Computed values

compound & symmetry & case & functional & remark & result & observed \\
\hline
Ga$_2$Al$_2$BP$_5$ & #160 & - & r2SCAN meta-GGA & - & V/N 18.7 Å3/atom & - \\
Au$_4$In$_7$Sn & #215 & - & PET-OMAD-S (machine-learned potential) & without LO-TO splitting & top zone-centre optical mode 148 1/cm & - \\
TmAgTe2 & P-421m & - & r2SCAN meta-GGA & - & V/N 29.6 Å3/atom & - \\
SnPtO$_4$ & #65 & - & MACE-MPA-0 (machine-learned potential) & - & G$_H$ 72.00 GPa; VRH Young's modulus 189.8 GPa; Poisson's ratio from the Hill-averaged bulk and shear moduli 0.318; v$_L$ (polycrystal) 5.578 km s⁻¹; transverse elastic wave velocity in the polycrystal 2.880 km s⁻¹; Debye temperature from elastic wave velocities 418.8 K & - \\
Cu$_3$WAs$_2$ & #115 & - & HSE06 hybrid DFT & - & V/N 14.8 Å3/atom & - \\
MgCN$_2$ & #62 & at 3 gigapascals & GGA-PBEsol & - & V/N 10.2 Å3/atom & - \\
SrBa3S4 & P4/mmm & - & PET-OMAD-S (machine-learned potential) & - & enthalpy of formation -2.12 eV per atom & - \\
BaB2HfO6 & R-3 & +2% uniaxial strain along [11-20], other dimensions held & GGA-PBEsol & without LO-TO splitting & top zone-centre optical mode 1235 1/cm & - \\
LaLuO3 & P63/mmc & - & GGA-PBEsol & - & single-crystal elastic constant C13 90.74 GPa; single-crystal elastic constant C33 198.3 GPa; single-crystal elastic constant C44 65.88 GPa; Poisson's ratio from the Hill-averaged bulk and shear moduli 0.312; v$_L$ (polycrystal) 5.372 km s⁻¹; transverse elastic wave velocity in the polycrystal 2.810 km s⁻¹ & - \\
Mo2NiGa & F-43m & on the lattice of Fe2NiGa & HSE06 hybrid DFT & - & calculated band gap E$_g$ 0.00 eV & - \\
Ga$_2$Se$_2$Te & #109 & -3% [001] uniaxial strain & r2SCAN meta-GGA & - & E$_{strain}$ 3.489 meV per atom; σ$_{uniaxial}$ (tensile > 0) -1.288 GPa & - \\
InZn$_4$Al$_2$ & #12 & - & GGA-PBEsol & - & V/N 16.7 Å3/atom & - \\
MnAu$_5$ & #189 & - & LDA (VWN) & - & calculated band gap E$_g$ 0.00 eV & - \\
In2Ga2AsP3 & P3m1 & - & DFT-LDA & - & V/N 23.0 Å3/atom & - \\
CaTa$_2$O$_6$ & #123 & - & HSE06+BSE & - & 589 nm refractive index with excitonic contributions included 2.294 & - \\
TiWVC3 & P3m1 & +1% biaxial strain in the (10-10) plane, other dimensions held & TPSS & - & mean density of states in a window of roughly ±0.2 eV centred on E$_F$ 0.495 states/eV per atom & - \\
Ba$_2$CuO$_2$F & #166 & - & r2SCAN+D3(BJ)-ATM & - & electron effective mass 1.13 m₀ & - \\
ZrTi2Pd3Si3 & P3m1 & - & r2SCAN meta-GGA & - & calculated lowest direct band-gap energy E$_{dir}$ 1.385 eV & - \\
ordered In$_{0.5}$Al$_{0.5}$Se$_{0.25}$Te$_{0.75}$ & #156 & - & Hartree-Fock & doubtful & calculated band gap E$_g$ 5.93 eV & - \\
beta-ZrSi & - & - & r2SCAN meta-GGA & - & V/N 17.6 Å3/atom & volume 17.49 Å³/atom (diffraction) \\
PbHg$_5$S$_2$Te$_4$ & #156 & keeping the CdHg$_5$S$_2$Te$_4$ lattice & r2SCAN meta-GGA & - & mean nearest-neighbour distance 2.711 Å; mean bond length between the Pb site and its 4 nearest neighbours 3.072 Å & - \\
AgPt & P4/nmm & - & HSE12 & - & mean density of states in a window of roughly ±0.2 eV centred on E$_F$ 0.358 states/eV per atom; mean carrier speed at the Fermi energy 9.504 10⁵ m/s & - \\
ZrSn$_2$S$_5$Se & #156 & keeping the TiSn$_2$S$_5$Se lattice & DFT-LDA & doubtful: the gap is so narrow that the bands may be crossed or inverted & calculated band gap E$_g$ 0.11 eV & - \\
BAl$_4$AsSb$_4$ & #160 & - & PET-OMAD-S (machine-learned potential) & - & bulk modulus B 56 GPa & - \\
Rb$_2$BaThSe$_4$ & #10 & - & GGA-PBEsol & - & bulk modulus B 31 GPa & - \\
LaO & #225 & - & GGA-PBEsol & - & G$_H$ 71.23 GPa; VRH Young's modulus 183.0 GPa; single-crystal elastic constant C11 288.1 GPa; single-crystal elastic constant C12 68.17 GPa; single-crystal elastic constant C44 52.89 GPa; maximum phonon frequency at Γ (simulation cell) 347.7 1/cm & - \\
YPt$_2$Zn$_3$ & #44 & keeping the YPt$_2$Au$_3$ lattice & r2SCAN meta-GGA & - & mean nearest-neighbour distance 2.815 Å; Zn-site bond distance averaged over the first neighbor shell 2.984 Å & - \\
cotunnite (PbCl$_2$) & #62 & at 8 gigapascals & HSE06+BSE & - & 589 nm refractive index with excitonic contributions included 2.664 & PbCl2 (Pnma) at ambient pressure: refractive index 2.199 (298 K) \\
ZrCuSn & #186 & - & rSCAN & - & enthalpy of formation -0.42 eV per atom & - \\
LT-TiPtGe & - & biaxially strained by -0.8% in the (001) plane & AM05 & - & V/N 17.2 Å3/atom & - \\
Zr$_4$Al$_3$ & #191 & - & r2SCAN meta-GGA & - & V/N 19.7 Å3/atom & - \\
P$_2$Se$_3$ & #11 & - & DFT-LDA & - & V/N 20.7 Å3/atom & - \\